First-principles data

r2SCAN meta-GGA predicts that a (100)-oriented surface of Ru2CuAl3 (P4/nmm) (6.3 Å thick film) has a surface energy of 1.96 J/m2.

PET-OMat-S (machine-learned potential) gives a neutral phosphorus vacancy (V(P)) in LaZnPS (R-3m) (32-atom host supercell, chemical potentials taken from the elemental phases) a formation energy of 2.28 eV.

TM predicts that a (010)-oriented surface of CsRbTlSb (Imm2) (12.4 Å thick film) (remark: doubtful: it includes the strain energy of another functional's geometry) has a surface energy of 0.26 J/m2.

r2SCAN meta-GGA predicts that a (11-20)-oriented surface of Ti4GaC2S (P-6m2) (7.8 Å thick film) has a density of states within about 0.2 eV of the Fermi level of 0.579 states/eV per atom.

HSE06 hybrid DFT gives a (100)-oriented surface of LaRhNiSnSb (P4/nmm) (4.4 Å thick film) a computed band gap of 0.00 eV.

r2SCAN+D3(BJ) predicts that ordered GaSe0.5S0.5 (Pm) (remark: doubtful) has a mean electron effective mass of 0.40 m_e.

rev-vdW-DF2 gives boron incorporated on the nitrogen sublattice (B(N)) (site 7 of 7) in HfZr2Ti4N7 (R3m) (14.3% B doping) a density of states within about 0.4 eV of the Fermi level of 0.384 states/eV per atom.

r2SCAN meta-GGA gives a (110)-oriented surface of ordered Hf0.5Ti0.5Ge2 (C2/m) (8.9 Å thick film) (remark: doubtful: it includes the strain energy of another functional's geometry) a surface energy of 1.14 J/m2.

PBE0 gives a neutral Mn-on-P antisite in Ag3MnP2O8 (P-1) (42-atom cell) a computed widest gap near the Fermi level of 3.284 eV, a computed gap between filled and empty levels of 3.284 eV, a net spin moment of the cell of 14 μB and a largest spin moment on one atom of 3.507 μB.

HSE06 hybrid DFT predicts that a (11-20)-oriented surface of Nb2BAs (P63/mmc) (6.7 Å thick film) has a density of states within about 0.2 eV of the Fermi level of 0.391 states/eV per atom.

HSE06 hybrid DFT gives a neutral rhodium vacancy (V(Rh)) in Ca2RhIn3 (P63/mmc) (36-atom supercell) a density of states within about 0.4 eV of the Fermi level of 0.406 states/eV per atom.

optB86b-vdW gives Pb7GaSn (P312) a volume of 29.3 Å³/atom.

DFT-LDA gives a (11-20)-oriented surface of CaRu2O6 (P-31m) (10.4 Å thick film) an ionization energy of 5.57 eV.

DFT-LDA gives a (001)-oriented surface of NiAuSn3 (P21/c) (8.4 Å thick film) a work function of 4.39 eV.

r2SCAN meta-GGA predicts that Nb5VIrAu (Pmm2) has a computed band gap of 0.00 eV.

PBEsol+D3(BJ) predicts that I substituting for S (site 2 of 2) in 4H-SnS2 (P63mc) (1 in 16) (remark: doubtful: it includes the strain energy of another functional's geometry) has a substitution energy of 0.31 eV.

SG4 predicts that a neutral arsenic vacancy (V(As)) in CaRhAsF (P4/nmm) (32-atom host supercell, chemical potentials taken from the elemental phases) (remark: doubtful: it includes the strain energy of another functional's geometry) has a formation energy of 1.84 eV.

DFT-LDA predicts that a (11-20) film of SrAl (about 9 Å thick) has a work function of 3.35 eV.

DFT (PBEsol) gives La substituting for Y (site 1 of 2) in Y3Sc2InN6 (C2/m) (1 in 9) (remark: doubtful: the cells may differ in a second way, such as a distortion that only some of them made, so their differences needn't come from the stated change) a computed widest gap near the Fermi level of 0.633 eV and a computed gap between filled and empty levels of 0.633 eV.

DFT-LDA gives MoVS3Se (Pmm2) a density of states within about 0.4 eV of the Fermi level of 0.559 states/eV per atom.

When La2NBi (P4/nmm) is measured, a = 4.806, c = 9.483 Å. r2SCAN meta-GGA gives La2NBi (P4/nmm) a lattice constant a of 4.828 Å, a lattice constant c of 9.551 Å, a density of 7.470 g/cm³, a mean distance to the nearest neighbour of 2.629 Å and a shortest distance between two atoms of 2.269 Å.

DFT (PBEsol) gives C substituting for N in Ba2IrAgN (P4/mmm) (1 in 6) a density of states within about 0.4 eV of the Fermi level of 0.384 states/eV per atom.

MVS predicts that Cl substituting for F in PtAgF6 (R-3) (1 in 24) has a density of states within about 0.4 eV of the Fermi level of 0.683 states/eV per atom.

r2SCAN meta-GGA gives a (010)-oriented surface of Ti5Ge (Cmmm) (12.7 Å thick film) a surface energy of 2.19 J/m2.